DFT results

Calculations on EuMoH5 (P21/m) with DFT-r2SCAN yield a volume per atom of 9.8 Å³ per atom. Calculations on ScMnFe4 (F-43m) with DFT-r2SCAN yield a volume per atom of 14.0 Å³ per atom. Calculations on RbClO2 (Cmcm) with DFT-r2SCAN yield a volume per atom of 20.0 Å³ per atom. With DFT-r2SCAN, we obtain for Pr6N3S4Cl (Pnma) a volume per atom of 23.1 Å³ per atom. In experiments on it, the volume is 22.11 Å³/atom (293 K, diffraction). With DFT-r2SCAN, we obtain for Sr2YbTaO6 (P21/c) a volume per atom of 13.8 Å³ per atom. Calculations on Ag4Te (I4/m) with DFT-r2SCAN yield a volume per atom of 19.8 Å³ per atom. With DFT-r2SCAN, we obtain for Nb3V8Au (P3m1) a volume per atom of 14.9 Å³ per atom. Calculations on ordered Li2ZnSn0.5Ge0.5 (P-4m2) with DFT-r2SCAN yield a volume per atom of 15.6 Å³ per atom. Calculations on MgMn2AlGe2 (P4mm) with DFT-r2SCAN yield a volume per atom of 16.7 Å³ per atom. With DFT-r2SCAN, we obtain for Ni3AgN (Pm-3m) a volume per atom of 10.9 Å³ per atom. With r²SCAN+U, we obtain for Fe2V3Sb(PO4)6 (P1) a volume per atom of 12.3 Å³ per atom. With DFT-r2SCAN, we obtain for Hf3Ge (I-4) a volume per atom of 20.3 Å³ per atom. Calculations on C4H12N2S2Zn (C2/c) with r²SCAN+rVV10 yield a volume per atom of 9.7 Å³ per atom. When it is measured, the volume is 10.34 Å³/atom (295 K, diffraction). Calculations on WPdAu (P4/nmm) with DFT-r2SCAN yield a volume per atom of 16.0 Å³ per atom. With DFT-r2SCAN, we obtain for Ca3ZnAl3Si2 (P-62m) a volume per atom of 20.4 Å³ per atom. Calculations on ordered Cs0.4K0.6H (C2/m) with r²SCAN+rVV10 yield a volume per atom of 26.0 Å³ per atom. Calculations on Sc3Pd4Al4 (Immm) with DFT-r2SCAN yield a volume per atom of 17.4 Å³ per atom. Calculations on Ti4RuAg (P4/mmm) with DFT-r2SCAN yield a volume per atom of 16.2 Å³ per atom. Calculations on Pt5Cu2 (C2/c) with DFT-r2SCAN yield a volume per atom of 14.4 Å³ per atom. With r²SCAN+U+rVV10, we obtain for Cu5PtCl12 (C2/m) a volume per atom of 20.9 Å³ per atom. Calculations on MnAu6Zn8 (R-3) with DFT-r2SCAN yield a volume per atom of 17.3 Å³ per atom. With DFT-r2SCAN, we obtain for CaTi4N6 (Cmcm) a volume per atom of 10.6 Å³ per atom. Calculations on Ba2PtZn7 (P-4m2) with DFT-r2SCAN yield a volume per atom of 21.6 Å³ per atom. With r²SCAN+rVV10, we obtain for AgSe2Br6 (P-1) a volume per atom of 30.2 Å³ per atom. Calculations on Zr (P63/mmc) with DFT-r2SCAN yield a volume per atom of 23.6 Å³ per atom. When Zr (Im-3m) is measured, the volume is 23.72 Å³/atom (diffraction). Calculations on Rb2Na4P6O18·6H2O (P-1) with DFT-r2SCAN yield a volume per atom of 11.8 Å³ per atom. When it is measured, the volume is 11.93 Å³/atom (diffraction). With r²SCAN+U+rVV10, we obtain for K4NaMn3Br12 (Im-3m) a volume per atom of 30.1 Å³ per atom. Calculations on HfMnZn17 (R3m) with DFT-r2SCAN yield a volume per atom of 14.8 Å³ per atom. Calculations on Ba5Sb4 (Cmce) with r²SCAN+rVV10 yield a volume per atom of 40.7 Å³ per atom. With DFT-r2SCAN, we obtain for Fe4ZnGe (C2/m) a volume per atom of 12.3 Å³ per atom. With DFT-r2SCAN, we obtain for LiLuP4O12 (C2/c) a volume per atom of 12.1 Å³ per atom. Calculations on LiPd(IO3)4 (P-1) with r²SCAN+rVV10 yield a volume per atom of 14.0 Å³ per atom.